Within HSE06, LaInSe2 (Pmn21, No. 31) is found to have a density of 6.357 g cm⁻³, an average distance from each atom to its closest neighbor of 2.852 Å, a lattice constant a of 4.417 Å, a cell parameter along the b axis of 8.028 Å, a c lattice constant of 6.065 Å and a mean first-shell distance ⟨R⟩ for the In site of 2.640 Å.
Within r2SCAN, Sc6Ni2PdZn3 (Cmmm, No. 65) is found to have a density of 5.480 g cm⁻³, an average distance from each atom to its closest neighbor of 2.781 Å, a lattice constant a of 4.606 Å, a cell parameter along the b axis of 13.82 Å, a c lattice constant of 6.566 Å and an avg. distance from Ni to its 8 NNs of 2.772 Å.
Within PBEsol, PdCo2InSb (P3m1, No. 156) is found to have a density of 9.635 g cm⁻³, an average distance from each atom to its closest neighbor of 2.530 Å, a lattice constant a of 4.151 Å, a c lattice constant of 5.322 Å and a ⟨d⟩ from the Co site to its 11 NNs of 2.655 Å.
HfMnGe (P-62m, No. 189) was studied in r2SCAN, where its density equals 10.23 g cm⁻³, its average distance from each atom to its closest neighbor equals 2.622 Å, its c lattice constant equals 3.774 Å and its avg. distance from Hf to its 15 NNs equals 3.084 Å. In the lab, HfMnGe (P-62m) shows a = 6.699, c = 3.803 Å.
Within rVV10, PtH2Br2 (Cmmm, No. 65) is found to have a density of 6.483 g cm⁻³, an average distance from each atom to its closest neighbor of 2.017 Å, a lattice constant a of 6.894 Å, a cell parameter along the b axis of 7.199 Å, a c lattice constant of 3.684 Å and a mean first-shell distance ⟨R⟩ for the H site of 1.678 Å.
ordered Cs0.5Na0.5S (Imm2, No. 44) was studied in HSE06, where its density equals 2.378 g cm⁻³, its average distance from each atom to its closest neighbor equals 2.613 Å, its lattice constant a equals 4.577 Å, its cell parameter along the b axis equals 7.581 Å, its c lattice constant equals 8.854 Å and its ⟨d⟩ from the Na site to its 6 NNs equals 3.179 Å.
NbZrSnSe6 (R3, No. 146) was studied in r2SCAN+rVV10, where its density equals 5.650 g cm⁻³, its average distance from each atom to its closest neighbor equals 2.618 Å, its lattice constant a equals 6.580 Å, its c lattice constant equals 18.26 Å and its ⟨d⟩ from the Nb site to its 6 NNs equals 2.611 Å.
ScAlO3 (R3c) was studied in r2SCAN, where its density equals 4.082 g cm⁻³, its average distance from each atom to its closest neighbor equals 1.910 Å, its lattice constant a equals 5.068 Å, its c lattice constant equals 13.16 Å and its ⟨d⟩ from the Sc site to its 6 NNs equals 2.127 Å. Experimentally, ScAlO3 (perovskite, Pnma) has a density of 4.28 g/cm³.
Al2HfO5 (C2/c, No. 15) was studied in r2SCAN, where its density equals 6.390 g cm⁻³, its average distance from each atom to its closest neighbor equals 1.893 Å, its lattice constant a equals 9.600 Å, its cell parameter along the b axis equals 5.126 Å, its c lattice constant equals 7.052 Å and its angle β between the conventional lattice vectors a and c equals 110.6 deg.
AgHg2GaSe2S2 (Cm, No. 8) was studied in r2SCAN, where its density equals 6.523 g cm⁻³, its average distance from each atom to its closest neighbor equals 2.444 Å, its lattice constant a equals 15.13 Å, its cell parameter along the b axis equals 4.089 Å, its c lattice constant equals 7.168 Å and its angle β between the conventional lattice vectors a and c equals 113.1 deg.
Within r2SCAN, Pd4S3O (I-42m) is found to have a density of 6.561 g cm⁻³, an average distance from each atom to its closest neighbor of 2.212 Å, a lattice constant a of 4.761 Å, a c lattice constant of 12.01 Å, an avg. distance from O to its 4 NNs of 2.168 Å and an avg. distance from S to its 4 NNs of 2.287 Å.
Ti3Ru3BP2 (P-62m, No. 189) was studied in r2SCAN, where its density equals 7.429 g cm⁻³, its average distance from each atom to its closest neighbor equals 2.391 Å, its lattice constant a equals 6.276 Å, its c lattice constant equals 3.405 Å and its ⟨d⟩ from the Ti site to its 11 NNs equals 2.682 Å.
Zr3TiNb2N6 (C2/m) was studied in r2SCAN, where its density equals 7.291 g cm⁻³, its average distance from each atom to its closest neighbor equals 2.196 Å, its lattice constant a equals 10.02 Å, its cell parameter along the b axis equals 4.469 Å, its c lattice constant equals 6.332 Å and its angle β between the conventional lattice vectors a and c equals 108.2 deg.
Ti2BC (Amm2, No. 38) was studied in r2SCAN, where its density equals 5.011 g cm⁻³, its average distance from each atom to its closest neighbor equals 2.015 Å, its avg. distance from B to its 2 NNs equals 1.728 Å and its avg. distance from C to its 2 NNs equals 1.728 Å.
Within r2SCAN, La2CoIrGe2 (P-4m2, No. 115) is found to have a density of 8.606 g cm⁻³, an average distance from each atom to its closest neighbor of 2.692 Å, an avg. distance from Co to its 4 NNs of 2.508 Å and an avg. distance from Ir to its 4 NNs of 2.508 Å.
Ta3Pd (Pm-3n) was studied in r2SCAN, where its density equals 15.65 g cm⁻³, its average distance from each atom to its closest neighbor equals 2.659 Å, its lattice constant a equals 5.165 Å and its ⟨d⟩ from the Ta site to its 14 NNs equals 3.001 Å.